DFT results

orthorhombic Ni2Ag6In intermetallic in #71; DFT-PBEsol; volume 16 A^3/atom
rhombohedral Nb7Ni6 intermetallic in #166, -2% strain applied along the [1-100] axis; DFT-r2SCAN; volume 14 A^3/atom
rhombohedral SnGe11Si2 in #160, at p = 4 GPa; DFT-PBEsol; volume 22 A^3/atom
rhombohedral titanium silicide Ti7Si4 in #166; DFT-PBEsol; volume 15 A^3/atom
rhombohedral Ga7P5Sb2 in #160, under biaxial strain of -0.75% in the (10-10) plane; DFT-PBEsol; volume 22 A^3/atom
monoclinic Zn3Se2S in #6; PET-OMAD-S (machine-learned potential); volume 21 A^3/atom
La6In2C in Fm-3m, at 1.5 GPa; MACE-MPA-0 (machine-learned potential); volume 29 A^3/atom
tetragonal Ba2InO3F in #129; DFT-HSE06; volume 17 A^3/atom
trigonal Ti3SSe3Te2 in #156; r2SCAN+D3(BJ); volume 23 A^3/atom
monoclinic GaAl6NP6 in #8; MACE-MPA-0 (machine-learned potential); volume 19 A^3/atom
cubic AsTe in #225, -1% strain applied along the [001] axis; DFT-HSE06; volume 25 A^3/atom
hexagonal CaAgBi intermetallic in #186, at p = 4 GPa; r2SCANh; volume 25 A^3/atom
monoclinic HgScAlSe2Te2 in #5; DFT-HSE06; volume 32 A^3/atom
Ba2TeSe in P4/mmm; DFT-r2SCAN; volume 35 A^3/atom
AlB3NP3 in Pm; DFT-r2SCAN; volume 12 A^3/atom
tetragonal cerium iron silicide CeFeSi in #129, under biaxial strain of +0.75% in the (001) plane; DFT-PBEsol; volume 18 A^3/atom
tetragonal Ti5Rh4Pt intermetallic in #123; r2SCAN+rVV10; volume 15 A^3/atom
rhombohedral NaSbTe2 in #160; PBE0; volume 32 A^3/atom
trigonal CsAlAsH in #156; DFT-r2SCAN; volume 25 A^3/atom
rhombohedral magnesium zirconium titanium oxide Mg2ZrTiO6 in #146, under biaxial strain of +1.2% in the (11-20) plane; CHGNet 0.3.0 (machine-learned potential); volume 11 A^3/atom
tetragonal Ti4RuFe3 intermetallic in #139, I4/mmm ordering, 42% unlike pairs; DFT-PBEsol; volume 13 A^3/atom
Mg4S2SeTe in P3m1, +1% biaxial strain in the (0001) plane; MACE-MPA-0 (machine-learned potential); volume 27 A^3/atom
CoNi3 in P-6m2, +0.5% biaxial strain in the (0001) plane; MEAM (force field); volume 11 A^3/atom
TaP in I41md, +1.5% biaxial strain in the (100) plane; DFT (LDA); volume 15 A^3/atom
orthorhombic yttrium scandium indium nitride Y2ScInN4 in #69; PET-OMat-S (machine-learned potential); volume 14 A^3/atom
rhombohedral cadmium oxide in #160; revTPSS; volume 17 A^3/atom; vs experiment: CdO (Fm-3m): volume 12.94 Å³/atom (diffraction)
orthorhombic Al2PSb in #26; DFT-PBEsol; volume 24 A^3/atom
trigonal Zn3STe2 in #156; GAM; volume 28 A^3/atom
tetragonal Sn5Ge3O8 in #99, under biaxial strain of +2.4% in the (001) plane; rev-vdW-DF2; volume 17 A^3/atom
trigonal niobium platinum sulfide NbPt3S8 in #164, under biaxial strain of +3.6% in the (0001) plane; rev-vdW-DF2; volume 19 A^3/atom
trigonal magnesium copper mercury phosphide Mg3Cu2Hg2P4 in #164; DFT-PBEsol; volume 17 A^3/atom
hexagonal zirconium cobalt antimonide ZrCo2Sb in #194; AM05; volume 15 A^3/atom